First-principles data

According to Stillinger-Weber (force field), CdHgZn$_2$S$_4$ [P1, triclinic] (ordered P1 structure with 58% unlike-atom pairs) has a shear modulus (Hill average) of 28.75 GPa, a Young's modulus (Hill average) of 76.49 GPa, a highest zone-centre vibration of the computed cell of 447.1 cm⁻¹, an energy relative to the Cm order with 46% unlike pairs of -6.174 meV/atom, a Poisson's ratio (Hill average) of 0.331 and a longitudinal speed of sound in a polycrystal of 4.613 km/s.
According to PET-OMAD-S (machine-learned potential), ordered Sn$_{0.5}$Ge$_{0.5}$ [P6$_3$/mmc, hexagonal] has a shear modulus (Hill average) of 15.92 GPa, a Young's modulus (Hill average) of 43.87 GPa, an energy relative to the P3m1 structure of 77.86 meV/atom, a Poisson's ratio (Hill average) of 0.378, a longitudinal speed of sound in a polycrystal of 3.467 km/s and a transverse speed of sound in a polycrystal of 1.538 km/s.
At the PET-MAD-S 1.6 (machine-learned potential) level, In$_2$BSb$_2$As [Imm2, orthorhombic] shows a shear modulus (Hill average) of 26.34 GPa and a Young's modulus (Hill average) of 68.35 GPa.
At the MACE-MPA-0 (machine-learned potential) level, GaAl2P2N [P3m1] shows a shear modulus (Hill average) of 45.55 GPa, a Young's modulus (Hill average) of 118.8 GPa, an elastic constant C11 of 151.5 GPa, an elastic constant C12 of 64.31 GPa, an elastic constant C13 of 66.51 GPa and an elastic constant C33 of 227.4 GPa.
At the rigid-ion Morse (force field) level, Sr3Ti2SnO9 [P4/mmm] shows a shear modulus (Hill average) of 96.05 GPa, a Young's modulus (Hill average) of 240.9 GPa, an elastic constant C11 of 265.4 GPa, an elastic constant C12 of 109.0 GPa, an elastic constant C13 of 112.2 GPa and an elastic constant C33 of 272.1 GPa.
At the EAM (force field) level, CoAl4 [R-3m] (remark: doubtful: it relaxed to a cell whose proportions differ from the given one's by over 8%) shows a shear modulus (Hill average) of 35.12 GPa, a Young's modulus (Hill average) of 91.76 GPa, an elastic constant C11 of 152.6 GPa, an elastic constant C12 of 68.31 GPa, an elastic constant C13 of 51.88 GPa and an elastic constant C33 of 92.04 GPa.
At the SevenNet-0 (machine-learned potential) level, ZnIn$_6$GeN$_8$ [P3m1, trigonal] shows a shear modulus (Hill average) of 50.61 GPa, a Young's modulus (Hill average) of 133.0 GPa, an elastic constant C11 of 191.9 GPa, an elastic constant C12 of 92.95 GPa, an elastic constant C13 of 76.14 GPa and an elastic constant C33 of 201.0 GPa.
At the MACE-MPA-0 (machine-learned potential) level, Y$_2$Sc$_3$N$_5$ [C2/m, monoclinic] shows a shear modulus (Hill average) of 144.7 GPa and a Young's modulus (Hill average) of 346.1 GPa.
According to MACE-MPA-0 (machine-learned potential), TiFe2Pd [P4mm] has a shear modulus (Hill average) of 50.51 GPa, a Young's modulus (Hill average) of 136.2 GPa, an elastic constant C11 of 184.0 GPa, an elastic constant C12 of 135.1 GPa, an elastic constant C13 of 127.5 GPa and an elastic constant C33 of 196.2 GPa.
According to MACE-MPA-0 (machine-learned potential), ordered Hg$_{0.25}$Zn$_{0.75}$O [P3m1, trigonal] has a shear modulus (Hill average) of 21.51 GPa, a Young's modulus (Hill average) of 60.49 GPa, an elastic constant C11 of 144.2 GPa, an elastic constant C12 of 85.65 GPa, an elastic constant C13 of 80.74 GPa and an elastic constant C33 of 194.4 GPa.
At the SevenNet-l3i5 (machine-learned potential) level, Pd$_3$Ir$_2$NiSi$_3$ [Pm, monoclinic] shows a shear modulus (Hill average) of 45.03 GPa, a Young's modulus (Hill average) of 125.8 GPa, a Poisson's ratio (Hill average) of 0.397, a longitudinal speed of sound in a polycrystal of 4.843 km/s, a transverse speed of sound in a polycrystal of 1.998 km/s and an elastic Debye temperature of 280.3 K.
At the SevenNet-l3i5 (machine-learned potential) level, trigonal CMoN₃TaV₂ [P3m1, no. 156] shows a shear modulus (Hill average) of 119.2 GPa, a Young's modulus (Hill average) of 316.6 GPa, an elastic constant C11 of 415.7 GPa, an elastic constant C12 of 203.9 GPa, an elastic constant C13 of 215.2 GPa and an elastic constant C33 of 756.8 GPa.
At the MACE-MPA-0 (machine-learned potential) level, ordered Sn$_{0.2}$Si$_{0.8}$C [P3m1, trigonal] shows a shear modulus (Hill average) of 127.7 GPa, a Young's modulus (Hill average) of 313.5 GPa, an elastic constant C11 of 379.9 GPa, an elastic constant C12 of 103.0 GPa, an elastic constant C13 of 79.19 GPa and an elastic constant C33 of 448.6 GPa.
According to PET-MAD-S 1.6 (machine-learned potential), NaTlF$_4$ [R$\bar{3}$m, rhombohedral] has a shear modulus (Hill average) of 24.32 GPa, a Young's modulus (Hill average) of 64.82 GPa, an elastic constant C11 of 111.1 GPa, an elastic constant C12 of 61.10 GPa, an elastic constant C13 of 44.89 GPa and an elastic constant C33 of 75.45 GPa.
According to PET-MAD-S 1.6 (machine-learned potential), CdAl [R$\bar{3}$m, rhombohedral] has a shear modulus (Hill average) of 21.41 GPa, a Young's modulus (Hill average) of 58.57 GPa, an energy relative to the Fd-3m structure of -105.0 meV/atom, a Poisson's ratio (Hill average) of 0.368, a longitudinal speed of sound in a polycrystal of 4.091 km/s and a transverse speed of sound in a polycrystal of 1.872 km/s.
According to PET-OMat-S+D3(BJ) (machine-learned potential), InTe [P-6m2] has a shear modulus (Hill average) of 13.03 GPa, a Young's modulus (Hill average) of 33.22 GPa, an elastic constant C11 of 49.83 GPa, an elastic constant C12 of 19.54 GPa, an elastic constant C13 of 12.80 GPa and an elastic constant C33 of 35.88 GPa.
According to PET-OMAD-S (machine-learned potential), YIn$_4$N$_5$ [Immm, orthorhombic] has a shear modulus (Hill average) of 91.70 GPa and a Young's modulus (Hill average) of 230.7 GPa.
According to PET-MAD-S 1.6 (machine-learned potential), ZnCdSeTe [P3m1, trigonal] has a shear modulus (Hill average) of 18.17 GPa, a Young's modulus (Hill average) of 48.28 GPa, an elastic constant C11 of 73.97 GPa, an elastic constant C12 of 34.82 GPa, an elastic constant C13 of 28.53 GPa and an elastic constant C33 of 90.46 GPa.
According to PET-MAD-S 1.6 (machine-learned potential), Sr$_4$HgCdGe$_2$ [R$\bar{3}$m, rhombohedral] has a shear modulus (Hill average) of 24.95 GPa, a Young's modulus (Hill average) of 60.21 GPa, an elastic constant C11 of 68.05 GPa, an elastic constant C12 of 17.61 GPa, an elastic constant C13 of 16.86 GPa and an elastic constant C33 of 69.05 GPa.
At the MACE-MPA-0 (machine-learned potential) level, Co$_2$Pt$_3$Ni$_3$ [Pmmm, orthorhombic] shows a shear modulus (Hill average) of 97.00 GPa and a Young's modulus (Hill average) of 254.0 GPa.
According to DFT-PBEsol, rock-salt lanthanum nitride [Fm$\bar{3}$m, cubic] has a shear modulus (Hill average) of 69.24 GPa, a Young's modulus (Hill average) of 176.2 GPa, an elastic constant C11 of 219.9 GPa, an elastic constant C12 of 84.01 GPa, an elastic constant C44 of 70.10 GPa and a Poisson's ratio (Hill average) of 0.273.
At the PET-OMat-S (machine-learned potential) level, MoHg$_6$ [Fm$\bar{3}$m, cubic] shows a shear modulus (Hill average) of 26.65 GPa, a Young's modulus (Hill average) of 71.50 GPa, an elastic constant C11 of 102.1 GPa, an elastic constant C12 of 61.86 GPa and an elastic constant C44 of 32.18 GPa.
According to MACE-MPA-0 (machine-learned potential), SiGe [I-4m2] has a shear modulus (Hill average) of 45.38 GPa, a Young's modulus (Hill average) of 114.3 GPa, an elastic constant C11 of 148.5 GPa, an elastic constant C12 of 30.87 GPa, an elastic constant C13 of 58.42 GPa and an elastic constant C33 of 120.0 GPa.
At the PET-OMAD-S (machine-learned potential) level, In3GaAs2Bi2 [R3m] shows a shear modulus (Hill average) of 17.71 GPa, a Young's modulus (Hill average) of 46.75 GPa, an elastic constant C11 of 68.92 GPa, an elastic constant C12 of 31.96 GPa, an elastic constant C13 of 27.21 GPa and an elastic constant C33 of 79.46 GPa.
According to MACE-MPA-0 (machine-learned potential), Ag$_4$CuNiSn$_2$ [Pmm2, orthorhombic] has a shear modulus (Hill average) of 18.39 GPa, a Young's modulus (Hill average) of 51.38 GPa, a Poisson's ratio (Hill average) of 0.397, a longitudinal speed of sound in a polycrystal of 3.384 km/s, a transverse speed of sound in a polycrystal of 1.399 km/s and an elastic Debye temperature of 181.6 K.
At the DFT-PBE level, lithium hexafluorostannate [P$\bar{3}$1m, trigonal] shows a shear modulus (Hill average) of 32.97 GPa, a Young's modulus (Hill average) of 82.36 GPa, an elastic constant C11 of 91.25 GPa, an elastic constant C12 of 28.02 GPa and an elastic constant C13 of 37.25 GPa.
At the PET-OMat-S (machine-learned potential) level, In$_3$PSb$_2$ [P3m1, trigonal] shows a shear modulus (Hill average) of 20.36 GPa, a Young's modulus (Hill average) of 52.44 GPa, an elastic constant C11 of 72.56 GPa, an elastic constant C12 of 28.71 GPa, an elastic constant C13 of 20.90 GPa and an elastic constant C33 of 84.65 GPa.
According to PET-OMat-S (machine-learned potential), GaN [P63/mmc] has a shear modulus (Hill average) of 77.98 GPa, a Young's modulus (Hill average) of 195.7 GPa, an energy relative to the wurtzite structure of 238.0 meV/atom, a Poisson's ratio (Hill average) of 0.255, a longitudinal speed of sound in a polycrystal of 6.295 km/s and a transverse speed of sound in a polycrystal of 3.610 km/s. Measurements on GaN (P63mc) find a shear modulus of 123 GPa (isotropic average of measured elastic constants), a Young's modulus of 290 GPa, a Poisson's ratio of 0.18 (single crystal, 298 K), a longitudinal speed of sound of 7.8 km/s (from the single-crystal elastic constants) and a transverse speed of sound of 4.44 km/s (from the single-crystal elastic constants).
According to PET-MAD-S 1.6 (machine-learned potential), ordered NbAs$_{0.25}$P$_{0.75}$ [Cc, monoclinic] (ordered Cc structure with 50% unlike-atom pairs) has a shear modulus (Hill average) of 95.75 GPa, a Young's modulus (Hill average) of 241.0 GPa, a highest zone-centre vibration of the computed cell of 379.1 cm⁻¹ and an energy relative to the C2 order of -1.204 meV/atom.
According to EAM (force field), Fe$_7$Co [C2/m, monoclinic] has a shear modulus (Hill average) of 78.15 GPa, a Young's modulus (Hill average) of 204.1 GPa, a Poisson's ratio (Hill average) of 0.306, a longitudinal speed of sound in a polycrystal of 5.902 km/s, a transverse speed of sound in a polycrystal of 3.122 km/s and an elastic Debye temperature of 458.4 K.
According to DFT-PBE, In$_2$GaSb$_2$P [Cm, monoclinic] (remark: doubtful) has a shear modulus (Hill average) of 25.54 GPa, a Young's modulus (Hill average) of 64.58 GPa, a Poisson's ratio (Hill average) of 0.264, a Vickers hardness (empirical estimate) of 3.856 GPa, a longitudinal speed of sound in a polycrystal of 3.924 km/s and a transverse speed of sound in a polycrystal of 2.221 km/s.
According to MACE-MPA-0 (machine-learned potential), GaAlSe$_3$ [R3c, rhombohedral] has a shear modulus (Hill average) of 20.73 GPa, a Young's modulus (Hill average) of 56.04 GPa, an elastic constant C11 of 104.2 GPa, an elastic constant C12 of 60.89 GPa, an elastic constant C13 of 33.80 GPa and an elastic constant C33 of 105.1 GPa.